Calculated properties

compound, space group, case, theory, remark, total magnetic moment per atom [μB/atom], measured
rambergite (MnS), -, parallel spin alignment, DFT (PBEsol), -, 2.45, -
CrFCl2, Immm, biaxially strained by +1% in the (001) plane, rev-vdW-DF2, -, 0.75, -
CrNb2AlC3, R3m, at the lattice parameters of TiNb2AlC3, OFR2, -, 0.15, -
CrFe5Al2, I4/mmm, -, r2SCAN meta-GGA, doubtful: it relaxed to a cell whose proportions differ from the given one's by over 8%, 1.52, -
VW3S3Se5, P3m1, -, r2SCAN+D3(BJ), -, 0.08, -
Ba2CdReO6, Fm-3m, -, DFT-LDA, -, 0.04, "Ba2CdReO6 (I4/m): saturation moment per atom 0.021 μB (polycrystal, 2 K, magnetometry at 7 T)"
ZrNb3CrN5, Imm2, -, HSE06 hybrid DFT, -, 0.16, -
Na2Mn3Cl8, R-3m, magnetic ordering: UUD, PBEsol+SOC, -, 0.38, -
WRuCoAl, Pmmm, -, PBEsol+SOC, -, 0.40, -
Hf2FeNi9, P4/mmm, -, DFT (PBEsol), -, 0.41, -
YUBi2, P4/mmm, -, HSEsol, -, 0.68, -
Y2MnNi4As3, P-4m2, -, DFT (PBEsol), -, 0.35, -